MgCd2S3 in Cm, Zn replacing Cd (ZnCd) (site 4 of 4), 1 in 12
functional: r²SCAN
length of lattice vector a: 15.07 Å
b: 4.097 Å
lattice constant c: 9.716 Å
average bond length at the dopant site (4 nearest neighbors): 2.369 Å
change in cell volume per atom: -1.383 %

La2ScPt4Al3 in P-4m2
functional: r²SCAN
length of lattice vector a: 4.342 Å
lattice constant c: 10.73 Å

CuGaCl2I2 in P1
functional: HSE06
length of lattice vector a: 6.338 Å
b: 6.417 Å
lattice constant c: 6.591 Å

wolframite-type magnesium tungsten oxide in P2/c, Sr replacing Mg (SrMg), 25% Sr
functional: HSE06
length of lattice vector a: 4.842 Å
b: 5.804 Å
lattice constant c: 5.034 Å
average bond length at the dopant site (6 nearest neighbors): 2.388 Å
change in cell volume per atom: 7.820 %

CuSn2Sb3 in Cc, In replacing Sn (InSn) (site 2 of 2), 1 in 12
functional: r²SCAN
length of lattice vector a: 7.761 Å
b: 13.42 Å
lattice constant c: 7.733 Å
average bond length at the dopant site (4 nearest neighbors): 2.837 Å
change in cell volume per atom: -0.333 %

double perovskite Ba2CdTeO6
functional: r²SCAN
length of lattice vector a: 8.371 Å

CaY2Te3 in P-3m1, I replacing Te (ITe) (next to 3 Ca and 3 Y), 1 in 27
functional: r²SCAN
length of lattice vector a: 4.422 Å
lattice constant c: 10.74 Å
average bond length at the dopant site (6 nearest neighbors): 3.315 Å
change in cell volume per atom: 0.226 %

La3ScO in Pm-3m
functional: r²SCAN
length of lattice vector a: 5.127 Å

CaAu2 in Imma
functional: PBEsol
length of lattice vector a: 4.585 Å
b: 6.981 Å
lattice constant c: 8.147 Å
measured: a = 4.6, b = 7.085, c = 8.055 Å (diffraction, on the paper's own axes)

VPd4Cu3 in Pmma, Cr replacing vanadium (Cr(V)), 1 in 4
functional: PBEsol
remark: doubtful
length of lattice vector a: 8.635 Å
b: 5.490 Å
lattice constant c: 4.451 Å
average bond length at the dopant site (12 nearest neighbors): 2.669 Å
change in cell volume per atom: 0.247 %

Ta6AlGe in Pm-3, As replacing Ge (AsGe), 1 in 4
functional: r²SCAN
length of lattice vector a: 5.161 Å
average bond length at the dopant site (12 nearest neighbors): 2.887 Å
change in cell volume per atom: -0.069 %

BaCuBiAs in P4/nmm
functional: r²SCAN
length of lattice vector a: 4.404 Å
lattice constant c: 11.46 Å

Ir3RhSi4 in Pm, In replacing Si (InSi) (site 3 of 4), 1 in 16
functional: r²SCAN
length of lattice vector a: 5.600 Å
b: 3.216 Å
lattice constant c: 6.333 Å
average bond length at the dopant site (8 nearest neighbors): 2.701 Å
change in cell volume per atom: 1.897 %

Bi3AsS6 in Cmc21
functional: HSE06
length of lattice vector a: 10.89 Å
b: 13.69 Å
lattice constant c: 7.084 Å

Ga3Al2P2As3 in Cm
functional: r²SCAN
length of lattice vector a: 13.10 Å
b: 3.950 Å
lattice constant c: 9.675 Å

BeHg6Te7 in R3
functional: r²SCAN
length of lattice vector a: 12.02 Å
lattice constant c: 11.16 Å

Y3NiSn5 in P-62m
functional: r²SCAN
length of lattice vector a: 7.747 Å
lattice constant c: 4.229 Å
ρ: 6.943 g/cm3
average nearest-neighbor distance ⟨dNN⟩: 2.877 Å
min. internuclear distance: 2.777 Å

BaRh3Ge2 in Imma
functional: PBEsol
length of lattice vector a: 7.309 Å
b: 10.06 Å
lattice constant c: 5.798 Å

CsScMnBr6 in P312, Cl replacing Br (ClBr), 16.7% Cl
functional: HSE06
length of lattice vector a: 6.933 Å
lattice constant c: 8.135 Å
average bond length at the dopant site (2 nearest neighbors): 2.523 Å
change in cell volume per atom: -2.830 %

Ba3SrPt in R-3m, La replacing Sr (LaSr), 1 in 7
functional: PBEsol
length of lattice vector a: 8.755 Å
lattice constant c: 10.71 Å
average bond length at the dopant site (12 nearest neighbors): 4.309 Å
change in cell volume per atom: -0.790 %

H2CoSO5 in C2/c, N replacing O (NO) (next to 1 H and 1 S), 5% N
functional: r²SCAN
length of lattice vector a: 6.854 Å
b: 7.687 Å
lattice constant c: 7.388 Å
average bond length at the dopant site (2 nearest neighbors): 1.298 Å
change in cell volume per atom: -0.451 %

Sc4ZrRh in C2/m
functional: r²SCAN
length of lattice vector a: 11.02 Å
b: 3.352 Å
lattice constant c: 7.561 Å
ρ: 4.761 g/cm3
average nearest-neighbor distance ⟨dNN⟩: 2.823 Å
conventional unit-cell parameter β: 110.9 °

Cu6InO8 in I4/mmm, N replacing O (NO), 1 in 16
functional: r²SCAN
length of lattice vector a: 6.453 Å
lattice constant c: 9.123 Å
average bond length at the dopant site (3 nearest neighbors): 1.880 Å
change in cell volume per atom: -0.180 %

Hf2ZrTiSe8 in P2/m
functional: r2SCAN+D3(BJ)
length of lattice vector a: 8.888 Å
b: 3.714 Å
lattice constant c: 8.918 Å